First-principles data

Compound  Symmetry  System  Functional  Volume [Å³ per atom]  observed
aluminum arsenide  -  -  PET-MAD-S 1.6 (machine-learned potential)  22.9  volume = 22.67 Å³/atom (diffraction)
MgZrRuIn intermetallic  P4mm  -1.5% uniaxial strain along [110]  PET-MAD-S 1.6 (machine-learned potential)  19.1  -
yttrium niobate  I-4m2  +1% uniaxial strain along [110]  PBEsol  14.6  unstrained YNbO4 (C2/c): volume = 12.22 Å³/atom (diffraction)
8H-zinc sulphide  -  +1.5% uniaxial strain along [0001]  r²SCAN  19.7  unstrained ZnS (8-layer polytype, P63mc): volume = 19.71 Å³/atom (diffraction)
copper indium chloride (CuInCl4)  P2/m  at 2 GPa  LDA  19.9  -
In5Al3P7As  Cm  -  GFN1-xTB (tight binding)  24.4  -
cadmium tin zinc oxide (Cd2SnZnO4)  Pm  +1.2% biaxial strain in the (001) plane  MACE-MPA-0+D3(BJ) (machine-learned potential)  15.2  -
TaSi4C5  P3m1  -  GFN1-xTB (tight binding)  11.8  -